r2SCAN gives the (11-20) surface of Al2O3 in R-3 (9.6 Å film) a calculated smallest direct gap of 4.485 eV. As measured, bulk Al2O3 (α, R-3c) has a band gap of 8.8 eV (direct).

HSE06@PBE predicts that the (100) surface of SnGeO₄ in Pmn2₁ (t_film = 7.7 Å) has a calculated smallest direct gap of 1.921 eV.

HSE03 predicts that the (001) surface of AlTaO4 in C2/m (12.3 Å film) has a calculated smallest direct gap of 5.384 eV.

PBEsol predicts that pyrite-type PtP₂ in Pa-3 has a calculated smallest direct gap of 1.547 eV.

PBE predicts that VNbO₅ in Cm has a calculated smallest direct gap of 2.033 eV.

PBEsol predicts that the (100) surface of Ti₂LaKO₆ in I-42m (t_film = 5.5 Å) has a calculated smallest direct gap of 3.172 eV.

GLLB-SC gives a nanosheet of orthorhombic GeSe (2-layer-thick film) a calculated smallest direct gap of 1.788 eV. Measurements on GeSe (Pnma) find a smallest direct gap of 1.52 eV (nanostructure, 4 layers, diffuse reflectance).

PBEsol gives the (11-20) surface of GaInSbAs in P3m1 (t_film = 8.6 Å) a calculated smallest direct gap of 1.010 eV.

PBEsol gives the (11-20) surface of ZnCdS₂ in P3m1 (t_film = 7.9 Å) a calculated smallest direct gap of 2.134 eV.

SCAN gives a nanosheet of 2H-WTe₂ (4-layer-thick film) a calculated smallest direct gap of 1.098 eV.

r2SCAN gives the (11-20) surface of Ga₂S₃ in R-3 (t_film = 12.4 Å) (remark: doubtful: the cells may differ in a second way, such as a distortion that only some of them made, so their differences needn't come from the stated change) a calculated smallest direct gap of 2.125 eV. Measurements on bulk Ga2S3 (Cc) find a band gap of 2.8 eV.

HSE06@PBE gives a nanosheet of Ge₂Sb₂S₅ in P-3m1 (1L) a calculated smallest direct gap of 1.010 eV.

PBE predicts that hexagonal Y₂O₂S has a calculated smallest direct gap of 3.352 eV.

HSE06@PBE gives the (11-20) surface of B₂NP in R3m (t_film = 8.6 Å) a calculated smallest direct gap of 1.986 eV.

LDA predicts that the (11-20) surface of TiSi3C4 in P3m1 (7.8 Å film) has a calculated smallest direct gap of 0.761 eV.

HSE06@PBE predicts that the (100) surface of stishovite (SiO₂) (t_film = 6.3 Å) has a calculated smallest direct gap of 6.727 eV. Measurements on bulk SiO2 (P42/mnm) find an optical gap of 8.75 eV (single crystal, 290 K, optical absorption threshold).

HSE06@PBE gives the (111) surface of OsMg₂H₆ in Fm-3m (t_film = 15.3 Å) a calculated smallest direct gap of 4.558 eV.

LDA predicts that the (010) surface of alpha-V₂O₅ in Pmmn (t_film = 17.5 Å) has a calculated smallest direct gap of 1.376 eV. Experiment gives bulk V2O5 (Pmmn) a smallest direct gap of 2.3 eV (powder, diffuse reflectance).

HSE06@PBE predicts that the (100) surface of ZrO₂ in P4₂/nmc (t_film = 8.9 Å) has a calculated smallest direct gap of 4.924 eV. As measured, ZrO2 (tetragonal, P42/nmc) has a smallest direct gap of 5.87 eV (film, nanostructure, 5 nm layers in Al2O3 nanolaminate, Al2O3 absorption subtracted, optical transmission and reflection).

PBE+D3(BJ) predicts that chalcopyrite AlCuTe₂ has a calculated smallest direct gap of 1.025 eV. As measured, AlCuTe2 (I-42d) has a band gap of 2.06 eV (approximate).

non-SCC DFTB+LJ (tight binding) gives a nanosheet of r-BN in R3m (2-layer-thick film) a calculated smallest direct gap of 3.938 eV. In experiments on BN (hexagonal (h-BN), P63/mmc), the smallest direct gap is 6.45 eV (film, doped, 300 K, photocurrent excitation spectroscopy).

LAK predicts that the (110) surface of GaAs (t_film = 10.1 Å) has a calculated smallest direct gap of 1.641 eV. In experiments on bulk GaAs (sphalerite, F-43m), the band gap is 1.42 eV (298 K).

HSE06@PBE gives AlGa₂PAs₂ in Imm2 a calculated smallest direct gap of 2.149 eV.

HSE06@PBE predicts that the (110) surface of diamond cubic Si in Fd-3m (15.4 Å film, hydrogen-capped) has a calculated smallest direct gap of 1.483 eV. In the lab, bulk Si (Fd-3m) shows a smallest direct gap of 3.4 eV (300 K).